Simulation summary

Task: estimate the HSE03 result for RhPtAl2 (No. 123) (remark: without LO-TO splitting).
Answer: highest zone-center phonon frequency 327 cm⁻¹

Task: estimate the GGA-PBEsol result for Li3ReO4 (I-42m) (remark: without LO-TO splitting).
Answer: highest zone-center phonon frequency 838 cm⁻¹

Task: estimate the HSE06+D3(BJ) result for N (nitrogen) (No. 15) (under 4 GPa pressure) (remark: without LO-TO splitting).
Answer: highest zone-center phonon frequency 2569 cm⁻¹
In experiments on N2 (Pa-3) at ambient pressure, the highest zone-centre phonon is 2328 cm⁻¹ (Raman).

Q: What does r²SCAN give for CdZrCu4 (No. 216) (remark: without LO-TO splitting)?
A: The highest zone-center phonon frequency is 309 cm⁻¹.

Task: estimate the GGA-PBEsol result for HfIr (Pmma) (remark: without LO-TO splitting).
Answer: highest zone-center phonon frequency 164 cm⁻¹

Task: estimate the rVV10 result for Cu2GeCl6 (R-3) (on the lattice of Cu2SnCl6) (remark: without LO-TO splitting).
Answer: highest zone-center phonon frequency 267 cm⁻¹

Q: What does vdW-DF-C09 give for PtNiTe4 (No. 10) (remark: without LO-TO splitting)?
A: The highest zone-center phonon frequency is 231 cm⁻¹.

Q: What does GGA-PBEsol give for LiFeF6 (No. 148) ([0001], [11-20] shear strain component = +1.8%) (remark: without LO-TO splitting)?
A: The highest zone-center phonon frequency is 663 cm⁻¹.